Calculated properties

Calculations on AsIn2P (P-4m2, no. 115) with PET-OMat-S (machine-learned potential) yield a shear modulus (VRH average) of 28.59 GPa, a Young's modulus (Voigt–Reuss–Hill average) of 72.63 GPa, an elastic modulus C11 of 97.45 GPa, an elastic modulus C12 of 21.06 GPa, an elastic modulus C13 of 39.93 GPa and an elastic modulus C33 of 77.42 GPa. Calculations on CNb3P2 (P-3m1, no. 164) with MACE-MPA-0 (machine-learned potential) yield a shear modulus (VRH average) of 74.19 GPa, a Young's modulus (Voigt–Reuss–Hill average) of 195.7 GPa, an elastic modulus C11 of 326.5 GPa, an elastic modulus C12 of 128.1 GPa, an elastic modulus C13 of 136.1 GPa and an elastic modulus C33 of 206.3 GPa. With PBE, we obtain for As3In4P (I-42m, no. 121) a shear modulus (VRH average) of 26.55 GPa, a Young's modulus (Voigt–Reuss–Hill average) of 67.88 GPa, an elastic modulus C11 of 74.40 GPa, an elastic modulus C12 of 39.27 GPa, an elastic modulus C13 of 39.47 GPa and an elastic modulus C33 of 74.38 GPa. Calculations on GeNiPtSi (Pm, no. 6) with PET-OMat-S (machine-learned potential) yield a shear modulus (VRH average) of 58.53 GPa and a Young's modulus (Voigt–Reuss–Hill average) of 155.5 GPa. With SevenNet-l3i5 (machine-learned potential), we obtain for LaTi2TaO8 (I-4m2) a shear modulus (VRH average) of 27.97 GPa, a Young's modulus (Voigt–Reuss–Hill average) of 79.14 GPa, an elastic modulus C11 of 262.7 GPa, an elastic modulus C12 of 70.04 GPa, an elastic modulus C13 of 103.5 GPa and an elastic modulus C33 of 331.4 GPa. With MACE-MPA-0 (machine-learned potential), we obtain for Al3As2Sb (I-4m2) a shear modulus (VRH average) of 29.51 GPa, a Young's modulus (Voigt–Reuss–Hill average) of 77.25 GPa, an elastic modulus C11 of 112.0 GPa, an elastic modulus C12 of 31.07 GPa, an elastic modulus C13 of 56.43 GPa and an elastic modulus C33 of 94.59 GPa. With PBEsol, we obtain for half-Heusler lithium zinc arsenide a shear modulus (VRH average) of 43.92 GPa, a Young's modulus (Voigt–Reuss–Hill average) of 107.0 GPa, an elastic modulus C11 of 113.0 GPa, an elastic modulus C12 of 38.57 GPa and an elastic modulus C44 of 49.05 GPa. With SevenNet-l3i5 (machine-learned potential), we obtain for gamma′-tetracobalt nitride (at the lattice parameters of Mn4N) a shear modulus (VRH average) of 45.00 GPa, a Young's modulus (Voigt–Reuss–Hill average) of 125.5 GPa, an elastic modulus C11 of 261.1 GPa, an elastic modulus C12 of 165.2 GPa, an elastic modulus C44 of 43.15 GPa and an isotropic Poisson ratio (VRH) of 0.394. When AlSb (F-43m) is measured, the shear modulus is 31.9 GPa, the Young's modulus is 79.4 GPa (zincblende, isotropic polycrystal average), the C11 is 88.34 GPa (zinc blende, 296 K, ultrasound), the C12 is 44.3 GPa (cubic ZnS structure), the C44 is 41.55 GPa (sphalerite, 300 K, ultrasonic wave propagation) and the Poisson's ratio is 0.26 (polycrystal, 298 K). With PET-MAD-S 1.6+D3(BJ) (machine-learned potential), we obtain for AlSb (F-43m) a shear modulus (VRH average) of 26.25 GPa, a Young's modulus (Voigt–Reuss–Hill average) of 67.44 GPa, an elastic modulus C11 of 74.95 GPa, an elastic modulus C12 of 40.83 GPa, an elastic modulus C44 of 35.04 GPa and an isotropic Poisson ratio (VRH) of 0.285. With PET-OMAD-S (machine-learned potential), we obtain for AlHSiSr (P3m1, no. 156) (at the lattice parameters of SrAlGeH) a shear modulus (VRH average) of 38.59 GPa, a Young's modulus (Voigt–Reuss–Hill average) of 91.47 GPa, an elastic modulus C11 of 129.5 GPa, an elastic modulus C12 of 37.13 GPa, an elastic modulus C13 of 21.74 GPa and an elastic modulus C33 of 56.27 GPa. Calculations on Ca3AsF3 (Pm-3m) with PBEsol yield a shear modulus (VRH average) of 32.58 GPa, a Young's modulus (Voigt–Reuss–Hill average) of 79.46 GPa, an elastic modulus C11 of 109.8 GPa, an elastic modulus C12 of 15.93 GPa and an elastic modulus C44 of 25.42 GPa. Calculations on Al2Cu5Rh (R-3m, no. 166) with PET-OMAD-S (machine-learned potential) yield a shear modulus (VRH average) of 33.00 GPa, a Young's modulus (Voigt–Reuss–Hill average) of 92.45 GPa, an elastic modulus C11 of 261.3 GPa, an elastic modulus C12 of 123.4 GPa, an elastic modulus C13 of 83.05 GPa and an elastic modulus C33 of 298.5 GPa. Calculations on LaInTe3 (P3m1) with MACE-MPA-0+D3(BJ) (machine-learned potential) yield a shear modulus (VRH average) of 7.62 GPa, a Young's modulus (Voigt–Reuss–Hill average) of 21.25 GPa, an elastic modulus C11 of 41.26 GPa, an elastic modulus C12 of 27.01 GPa, an elastic modulus C13 of 30.28 GPa and an elastic modulus C33 of 43.14 GPa. With PET-OMAD-S (machine-learned potential), we obtain for GePbSi14 (P-42m, no. 111) a shear modulus (VRH average) of 42.54 GPa, a Young's modulus (Voigt–Reuss–Hill average) of 108.5 GPa, an elastic modulus C11 of 120.5 GPa, an elastic modulus C12 of 59.83 GPa, an elastic modulus C13 of 59.60 GPa and an elastic modulus C33 of 122.6 GPa. With MACE-MPA-0 (machine-learned potential), we obtain for Ni3Zn (Pm-3m, no. 221) a shear modulus (VRH average) of 67.46 GPa, a Young's modulus (Voigt–Reuss–Hill average) of 177.7 GPa, an elastic modulus C11 of 205.9 GPa, an elastic modulus C12 of 139.6 GPa, an elastic modulus C44 of 108.1 GPa and an isotropic Poisson ratio (VRH) of 0.317. Calculations on CCa4I2Se (C2/m, no. 12) with MACE-MPA-0 (machine-learned potential) yield a shear modulus (VRH average) of 22.68 GPa, a Young's modulus (Voigt–Reuss–Hill average) of 56.05 GPa, an isotropic Poisson ratio (VRH) of 0.235, a speed of sound (longitudinal, polycrystalline) of 4.174 km/s, a polycrystalline shear wave velocity of 2.455 km/s and a Debye temperature from elastic constants of 267.2 K. With PBE+D3, we obtain for AlAsBN (P-6m2, no. 187) a shear modulus (VRH average) of 42.88 GPa, a Young's modulus (Voigt–Reuss–Hill average) of 107.1 GPa, an elastic modulus C11 of 375.7 GPa, an elastic modulus C12 of 132.4 GPa and an elastic modulus C13 of 3.63 GPa. Calculations on CuAu-I ordered As2GaIn (P-4m2, no. 115) with r2SCAN+rVV10 yield a shear modulus (VRH average) of 36.02 GPa, a Young's modulus (Voigt–Reuss–Hill average) of 91.52 GPa, an energy relative to the Amm2 phase of 3.92 meV per atom, an isotropic Poisson ratio (VRH) of 0.271 and an empirically predicted hardness HV of 5.439 GPa. Calculations on GaInTe2 (R3m, no. 160) with PBE+D3(BJ) yield a shear modulus (VRH average) of 15.83 GPa, a Young's modulus (Voigt–Reuss–Hill average) of 39.26 GPa, an elastic modulus C11 of 59.89 GPa, an elastic modulus C12 of 17.00 GPa, an elastic modulus C13 of 12.27 GPa and an elastic modulus C33 of 33.84 GPa. Calculations on CrN4Zr3 (Pm-3m, no. 221) with SevenNet-0 (machine-learned potential) yield a shear modulus (VRH average) of 113.6 GPa, a Young's modulus (Voigt–Reuss–Hill average) of 300.6 GPa, an elastic modulus C11 of 527.9 GPa, an elastic modulus C12 of 160.1 GPa and an elastic modulus C44 of 81.43 GPa. With PET-MAD-S 1.6 (machine-learned potential), we obtain for Hf2Pt2S7Se (Cm, no. 8) a shear modulus (VRH average) of 24.47 GPa, a Young's modulus (Voigt–Reuss–Hill average) of 61.83 GPa, an isotropic Poisson ratio (VRH) of 0.263, a speed of sound (longitudinal, polycrystalline) of 3.385 km/s, a polycrystalline shear wave velocity of 1.919 km/s and a Debye temperature from elastic constants of 227.2 K. Calculations on GaSi3Zr2 (C2/m, no. 12) with PET-OMat-S (machine-learned potential) yield a shear modulus (VRH average) of 76.10 GPa and a Young's modulus (Voigt–Reuss–Hill average) of 186.6 GPa. With PBE, we obtain for cadmium aluminate (Fd-3m, no. 227) (at the lattice parameters of ZnAl2O4) a shear modulus (VRH average) of 58.34 GPa, a Young's modulus (Voigt–Reuss–Hill average) of 163.2 GPa, an elastic modulus C11 of 307.8 GPa, an elastic modulus C12 of 250.3 GPa and an elastic modulus C44 of 93.37 GPa. With PET-MAD-S 1.6+D3(BJ) (machine-learned potential), we obtain for 4H-germanium carbide (initial space group P63mc, form 2) a shear modulus (VRH average) of 150.3 GPa, a Young's modulus (Voigt–Reuss–Hill average) of 354.4 GPa, an energy relative to the P3m1 phase of 2.54 meV per atom, an isotropic Poisson ratio (VRH) of 0.179, an empirically predicted hardness HV of 22.69 GPa and a speed of sound (longitudinal, polycrystalline) of 8.036 km/s. Calculations on ZnSiN2 (R3m) with PET-OMAD-S+D3(BJ) (machine-learned potential) yield a shear modulus (VRH average) of 96.17 GPa, a Young's modulus (Voigt–Reuss–Hill average) of 247.1 GPa, an elastic modulus C11 of 346.4 GPa, an elastic modulus C12 of 116.6 GPa, an elastic modulus C13 of 102.2 GPa and an elastic modulus C33 of 387.6 GPa. Experiment gives Te (P3121) a shear modulus of 15.4 GPa, a Young's modulus of 41.2 GPa (291 K), a C11 of 32.6 GPa (at room temperature, on a single crystal), a C12 of 9 GPa (single crystal, 293 K, ultrasonic) and a C13 of 24.9 GPa (single crystal). With PBE, we obtain for tellurium-I a shear modulus (VRH average) of 15.26 GPa, a Young's modulus (Voigt–Reuss–Hill average) of 37.00 GPa, an elastic modulus C11 of 29.96 GPa, an elastic modulus C12 of 7.07 GPa and an elastic modulus C13 of 20.33 GPa. Calculations on CsRbF2 (P4/mmm) with PET-MAD-S 1.6 (machine-learned potential) yield a shear modulus (VRH average) of 12.48 GPa, a Young's modulus (Voigt–Reuss–Hill average) of 32.31 GPa, an elastic modulus C11 of 42.80 GPa, an elastic modulus C12 of 24.70 GPa, an elastic modulus C13 of 11.57 GPa and an elastic modulus C33 of 54.42 GPa. As measured, GaN (P63mc) has a shear modulus of 123 GPa (isotropic average of measured elastic constants), a Young's modulus of 290 GPa, a Poisson's ratio of 0.183 (298 K) and a longitudinal speed of sound of 7.799 km/s (single crystal, average of measured single-crystal elastic constants). Calculations on rock-salt gallium nitride with PBEsol yield a shear modulus (VRH average) of 154.1 GPa, a Young's modulus (Voigt–Reuss–Hill average) of 378.5 GPa, an E − EWZ of 437.1 meV per atom, an isotropic Poisson ratio (VRH) of 0.229 and a speed of sound (longitudinal, polycrystalline) of 7.696 km/s. With PET-OMat-S (machine-learned potential), we obtain for AlGa2N4Y (Pm, no. 6) a shear modulus (VRH average) of 66.15 GPa and a Young's modulus (Voigt–Reuss–Hill average) of 172.2 GPa. With MACE-MPA-0 (machine-learned potential), we obtain for Be2C2TaV (P-6m2, no. 187) a shear modulus (VRH average) of 215.4 GPa, a Young's modulus (Voigt–Reuss–Hill average) of 521.6 GPa, an elastic modulus C11 of 660.6 GPa, an elastic modulus C12 of 223.5 GPa, an elastic modulus C13 of 153.0 GPa and an elastic modulus C33 of 415.1 GPa. With SevenNet-0 (machine-learned potential), we obtain for Nb4CN3 (Pmmm) a shear modulus (VRH average) of 69.13 GPa and a Young's modulus (Voigt–Reuss–Hill average) of 192.4 GPa. Calculations on delafossite silver aluminate (R-3m, no. 166) with PBE yield a shear modulus (VRH average) of 61.00 GPa, a Young's modulus (Voigt–Reuss–Hill average) of 161.7 GPa, an elastic modulus C11 of 280.6 GPa, an elastic modulus C12 of 80.36 GPa and an elastic modulus C13 of 60.45 GPa.